Computed values

magnesium thioaluminate (P-3m1, no. 164) by r2SCAN+rVV10 → volume 21 Å³ per atom [observed: MgAl2S4 (Pnma): volume 19.10 Å³/atom (diffraction)]
L12 TaCo3 (Pm-3m) by r2SCAN meta-GGA → volume 12 Å³ per atom [observed: volume 12.36 Å³/atom (diffraction)]
Ti8GaC4 (I4/m, no. 87) by DFT (PBEsol) → volume 13 Å³ per atom
scandium dioxide (C2/m, no. 12) by r2SCANh → volume 10 Å³ per atom
zinc hexafluorozirconate (R-3, no. 148) by r2SCAN meta-GGA → volume 15 Å³ per atom
C2N2S (Cmce, no. 64) by r2SCAN+rVV10 → volume 19 Å³ per atom [observed: C2N2S (Pbca): volume 18.88 Å³/atom (diffraction)]
Lu12Sb3PO28 (C2/m) by r2SCANh → volume 12 Å³ per atom
Mg4Ag5Cd (P4/mmm, no. 123) by r2SCAN meta-GGA → volume 18 Å³ per atom
Sc2RhGa (Fm-3m, no. 225) by r2SCAN meta-GGA → volume 18 Å³ per atom
Mg6PdIn3 (P2_1/m, no. 11) by r2SCAN meta-GGA → volume 21 Å³ per atom
Cu2HfGa (Fm-3m) by r2SCANh → volume 14 Å³ per atom
Cd2SnO4 (Pbam) by HSE06 hybrid DFT → volume 13 Å³ per atom [observed: volume 12.51 Å³/atom (diffraction)]
CoBe3 (Immm, no. 71) by r2SCAN meta-GGA → volume 8 Å³ per atom
CaCrTeO6 (P312) by r2SCAN+rVV10 → volume 12 Å³ per atom
MnIn7As8S32 (I-4, no. 82) by r2SCAN+rVV10 → volume 25 Å³ per atom
lead(IV) sulfide (P4_2/nmc, no. 137) by HSE06+D3 → volume 26 Å³ per atom
Ga2SiS (I-42d, no. 122) by HSE06 hybrid DFT → volume 22 Å³ per atom
AgBi2As (P4mm, no. 99) by r2SCAN meta-GGA → volume 26 Å³ per atom
BaSr8Hg7S16 (P-1, no. 2) by HSEsol → volume 27 Å³ per atom
D022 VPt3 (I4/mmm) by r2SCAN meta-GGA → volume 15 Å³ per atom [observed: volume 14.58 Å³/atom (diffraction)]
BaCaAg (P2_1/c, no. 14) by r2SCAN meta-GGA → volume 38 Å³ per atom
columbite-type nickel metavanadate by r2SCAN+U → volume 10 Å³ per atom [observed: NiV2O6 (P-1): volume 10.88 Å³/atom (diffraction)]
kesterite Cu2ZnSiTe4 by r2SCAN+rVV10 → volume 26 Å³ per atom
IrCu (P4/nmm) by r2SCAN meta-GGA → volume 13 Å³ per atom
face-centered cubic lead by r2SCAN meta-GGA → volume 31 Å³ per atom [observed: volume 30.33 Å³/atom (diffraction)]
Pb3(BO3)2 (C2/m, no. 12) by HSE06+D3 → volume 15 Å³ per atom
ZrSnO4 (Cmmm) by HSE06 hybrid DFT → volume 12 Å³ per atom
Zr3TaZn8 (R3m, no. 160) by r2SCAN meta-GGA → volume 16 Å³ per atom
Mn5Al8 (I-43m) by r2SCAN meta-GGA → volume 14 Å³ per atom
GaSe2 (P-1, no. 2) by r2SCAN+rVV10 → volume 26 Å³ per atom
Fe2Al2S5 (P2/c, no. 13) by r2SCAN+rVV10 → volume 19 Å³ per atom
ramsdellite titanium dioxide (Pnma, no. 62) by r2SCAN+rVV10 → volume 11 Å³ per atom [observed: volume 11.43 Å³/atom (diffraction)]